formula & space group & system & theory & remark & result & expt. \\
\hline
Si$_8$C$_7$Ge & Pm, monoclinic & +0.75% uniaxial deformation along [001] & PBE & - & density of states within about 0.4 eV of the Fermi energy 0.083 states/eV per atom; strain energy 0.628 meV per atom; stress along the uniaxial loading direction (positive for tension) 2.358 GPa & - \\
CoBe$_{12}$ & I4/mmm, tetragonal & biaxially strained by -1.5% in the (001) plane, cell otherwise fixed & PBEsol & - & theoretical band gap 0.00 eV & - \\
Ta2V3CN4 & P3m1 & -1.2% biaxial strain in the (10-10) plane & PBE & - & density of states within about 0.2 eV of the Fermi energy 0.371 states/eV per atom; strain energy 6.931 meV per atom; mean biaxial stress (tension positive) -9.304 GPa & - \\
trigonal lithium hexafluorozirconate & - & -1% isotropic strain within the (0001) plane & RPBE & doubtful & hole effective mass m$_h$* harmonically averaged over directions 4.238 m0 & - \\
CdSrLi$_2$Sb$_2$ & Pmc2$_1$, orthorhombic & - & PBEsol & - & transverse acoustic velocity v$_T$ in polycrystalline form 1.641 km s⁻¹; Debye temperature (elastic) 186.1 K & - \\
Zn3As2O8 & C2/c & on the lattice of Zn3P2O8 & vdW-DF2 & doubtful & hole effective mass m$_h$* harmonically averaged over directions 9.181 m0 & - \\
manganese bromide & C2/m, monoclinic & P = 1.5 GPa & vdW-DF-C09 & - & average volume per atom 24.0 A^3/atom & - \\
Nb$_2$LiKO$_6$ & R3m, rhombohedral & R3m atomic arrangement with 20% mixed pairs & r2SCAN & - & theoretical band gap 0.77 eV & - \\
3C-silicon carbide & - & +2.4% uniaxial deformation along [001] & LDA & - & lowest zone-centre optic mode frequency (negative when imaginary) 785.4 cm⁻¹ & - \\
Zr$_2$LaNaO$_6$ & Imm2, orthorhombic & - & PBEsol & - & theoretical E$_g$^dir 3.848 eV & - \\
Ga$_2$TeSe & P4/mbm, tetragonal & - & PBEsol & doubtful: it includes the strain energy of another functional's geometry & formation enthalpy -0.32 eV/atom & - \\
ideal beta-cristobalite silicon dioxide & - & +1% isotropic strain within the (111) plane & PBEsol & without LO-TO splitting & top zone-centre optical mode 1167 cm⁻¹ & unstrained SiO2 (P42/mnm): highest zone-centre phonon 966.2 cm⁻¹ (Raman) \\
NiMn$_2$MgB$_2$ & P6$_4$22, hexagonal & - & PBE & - & formation enthalpy -0.17 eV/atom & - \\
ZnMg$_6$O$_7$ & R-3m, rhombohedral & -0.8% uniaxial deformation along [0001] & rigid-ion Morse (force field) & - & strain energy 0.506 meV per atom; stress along the uniaxial loading direction (positive for tension) -2.128 GPa & - \\
InCu7O4 & C2/m & - & PBE+D3(BJ) & doubtful: it includes the strain energy of another functional's geometry & formation enthalpy -0.30 eV/atom & - \\
HfLi$_5$P$_3$ & C2/c, monoclinic & -2.4% isotropic strain within the (001) plane & PBE & - & longest Li bond length in the first coordination shell 3.116 Å; strain perpendicular to the (001) plane 1.445 % & - \\